Computed values

HSEsol+SOC run on Cu3AsTe2Se2 (C2), ε_[001] = +3%, uniaxial finished: average volume per atom = 23.3 A^3/atom
PET-OMat-S (machine-learned potential) run on Hf2MoN3 (Immm) finished: average volume per atom = 11.2 A^3/atom
r²SCAN run on NiCuTe (F-43m), at 10 GPa finished: average volume per atom = 15.3 A^3/atom
r²SCAN run on B3 ZnO, ε_[001] = +1.2%, uniaxial finished: average volume per atom = 11.8 A^3/atom; vs experimental value: unstrained ZnO (P63mc): volume 11.80 Å³/atom (diffraction)
GGA-PBEsol run on Sr2NF (R-3m) finished: average volume per atom = 18.4 A^3/atom
GGA-PBEsol run on Si2CGe (I-42d), (001) in-plane biaxial strain of -0.75% finished: average volume per atom = 14.7 A^3/atom
HSE run on In4Ni4BiSb3 (P-43m) finished: average volume per atom = 20.3 A^3/atom
LDA run on PdAg (Pmmn) finished: average volume per atom = 15.1 A^3/atom
r²SCAN run on Y3Zr3Sb2As4 (P-1) finished: average volume per atom = 23.8 A^3/atom
GGA-PBEsol run on Co2Al3RuCu2 (I4mm) (remark: doubtful: it relaxed to a cell whose proportions differ from the given one's by over 8%) finished: average volume per atom = 12.2 A^3/atom
GGA-PBEsol run on wurtzite InN (P63mc) finished: average volume per atom = 15.4 A^3/atom; vs experimental value: volume 15.39 Å³/atom (diffraction)
r²SCAN run on NaCa2AlS4 (I-42m) finished: average volume per atom = 25.9 A^3/atom